DFT (PBEsol) run on Nb2MoO8 (Cmm2, #35), under an applied pressure of 2.5 GPa finished: volume per atom = 13.7 Å^3/atom
DFT (PBEsol) run on PuNi5 (P6/mmm, #191), biaxially strained by +0.5% in the (0001) plane finished: volume per atom = 13.1 Å^3/atom [measured: unstrained PuNi5 (P6/mmm): volume = 13.62 Å³/atom (diffraction)]
DFT (PBEsol) run on CdHfF6 (P4/mmm, #123), biaxially strained by -0.75% in the (001) plane finished: volume per atom = 19.4 Å^3/atom
r²SCAN+rVV10 run on B2NSb (P3m1) finished: volume per atom = 13.9 Å^3/atom
HSE03 run on Ti3Pd5 (P4/mmm, #123), -1.2% axial strain in the [100] direction finished: volume per atom = 15.3 Å^3/atom
r²SCAN+rVV10 run on quaternary Heusler CrFeCoGe (F-43m) finished: volume per atom = 11.3 Å^3/atom
r2SCAN meta-GGA run on CuZn5O6 (P3m1, #156) finished: volume per atom = 11.8 Å^3/atom
DFT (PBEsol) run on H4Pb2CuO4Cl2 (P4mm) finished: volume per atom = 14.3 Å^3/atom [measured: volume = 14.63 Å³/atom (diffraction)]
optPBE-vdW run on ordered Mg0.5Cd0.5Se (R3m, #160) finished: volume per atom = 28.5 Å^3/atom
DFT (PBEsol) run on Zr4ZnSnC2 (P-6m2, #187) finished: volume per atom = 17.1 Å^3/atom
r2SCAN meta-GGA run on RaMnSO6 (P312, #149), under an applied pressure of 6 GPa finished: volume per atom = 12.6 Å^3/atom
MACE-MPA-0 (machine-learned potential) run on HfZrB (P2/m, #10), biaxially strained by -0.8% in the (001) plane finished: volume per atom = 16.4 Å^3/atom